DFT results

beta-aluminum titanate, aluminum-site zinc, 1 of 12 replaced by DFT (LDA) -> total magnetic moment per cell 1 μ_B, highest spin magnetic moment among all atomic sites 0.261 μ_B
CuFeO₃ (0001) surface in R-3, #148, thickness t = 18.2 Å by DFT-r2SCAN (remark: not the ground state) -> total magnetic moment per atom 0.60 μB/atom
Pd₄Sb₄Zr₃ in I-42m, #121, neutral zirconium on the antimony site (site 1 of 2), 33-atom cell, chemical potentials of the pure elements by SevenNet-0 (machine-learned potential) -> energy of formation 2.50 eV
AsAu₂O₈P in P-4, #81 by vdW-DF -> m_h* (harmonic average over directions) 3.295 m_e
FeNiPdPt (11-20) surface in R3m, #160, thickness t = 5.3 Å by DFT-r2SCAN -> work function Φ 4.56 eV
orthorhombic InS in Pnnm, Ir substituting for In, 1 in 16 by DFT-PBEsol -> length of lattice vector a 3.954 Å, b-axis length 11.11 Å, length of lattice vector c 3.969 Å, doped-site bond distance d_avg, averaged over the 4 nearest neighbours 2.367 Å, atomic volume change ΔΩ/Ω_0 -5.526 %
CuHfInS₂Se in P2₁/m, #11 by PET-OMat-S (machine-learned potential) -> V/N 23.3 Å^3/atom
Co₂PtY₅ in Fmmm, #69, neutral platinum vacancy, calculated in a cell of 32 atoms by DFT-PBEsol -> DOS near E_F (about ±0.4 eV) 1.036 states/eV per atom
MgRh3B in C2, Cd substituting for Mg, 1 in 6 by PET-OMAD-S (machine-learned potential) -> substitutional energy 0.90 eV
Fe2AlB2 in Cmmm, Mn substituting for Fe, 1 in 10 by DFT-HSE06 -> DOS near E_F (about ±0.4 eV) 0.118 states/eV per atom, spin polarization near the Fermi level 1.90 %, total magnetic moment per cell 18 μ_B, highest spin magnetic moment among all atomic sites 3.192 μ_B
CoGa₂Zr₆ in P-62m, #189, zirconium-site tantalum (14-fold site), Ta doping level: 5.56% by DFT-r2SCAN -> length of lattice vector a 7.792 Å, length of lattice vector c 3.356 Å, doped-site bond distance d_avg, averaged over the 2 nearest neighbours 2.471 Å, atomic volume change ΔΩ/Ω_0 -0.997 %
GaLa₂N₃ (001) surface in C2/c, #15, thickness t = 11.9 Å by HISS -> electron affinity 1.77 eV
Mg₂SiO₄ (magnesium orthosilicate) in Cmc2₁, #36, magnesium-site chromium (4-fold site), 1 of 12 replaced by PBEsol+DMFT -> largest lasting magnetic moment of any d shell in the paramagnetic regime 3.884 μ_B, largest unscreened (instantaneous) d-shell local moment 3.934 μ_B
La2PtAl3 in R-3m, Sn substituting for Al, 1 in 12 by DFT-HSE06 -> substitutional energy -0.09 eV
CuRu₃Ta₂Ti₂ (11-20) surface in R3m, #160, thickness t = 8.7 Å by r2SCAN+D3(BJ)-ATM -> work function Φ 4.50 eV
ScMnSi in P4/nmm, (100) surface, 3.7 Å film by PBEsol+DMFT -> largest lasting magnetic moment of any d shell in the paramagnetic regime 2.154 μ_B, largest unscreened (instantaneous) d-shell local moment 2.733 μ_B
AlB₂ (aluminum diboride) in P6/mmm, #191, aluminum-site iridium, 1 of 24 replaced by DFT-PBEsol (remark: doubtful) -> substitutional energy 0.87 eV
L12 FeNi₃ in Pm-3m, #221 by PET-OMat-S (machine-learned potential) -> V/N 11.0 Å^3/atom; vs lab value: volume 11.14 Å³/atom (diffraction)
Cl₆Mg₂Mn, chlorine-site oxygen (next to 1 Mg and 2 Mn) in a sheet, 1 of 18 replaced by DFT-r2SCAN (remark: doubtful) -> electron affinity 6.05 eV
Tl2MnGeCl6 in R-3, (10-10) surface, 8.3 Å film by DFT-PBEsol (remark: not the ground state) -> surface energy per unit area 0.12 J/m2
Ca₅Se₄Te in I4/m, #87 by DFT-PBEsol -> E_f -1.95 eV per atom
BN in F-43m by TASK -> onset of the high-absorption region (α ≥ 10/μm) 10.36 eV, R(589 nm) 11.45 %, real refractive index (589 nm) 2.023, extinction coefficient at 589 nm 0.000, real refractive index (193 nm) 2.203, extinction coefficient at 193 nm 0.000; vs lab value: refractive index 2.117 (zincblende, visible range)
Cs₂S₂Se in Cmc2₁, #36, neutral selenium vacancy, 40-atom cell, chemical potentials of the pure elements by PET-OMat-S (machine-learned potential) -> energy of formation 0.78 eV
MgPb3Sn2Te6 in P-1, Sb substituting for Te (next to 3 Pb and 3 Sn), 1 in 18 by DFT-HSE06 -> theoretical max. energy gap near E_F 0.741 eV, theoretical HOMO-LUMO gap 0.000 eV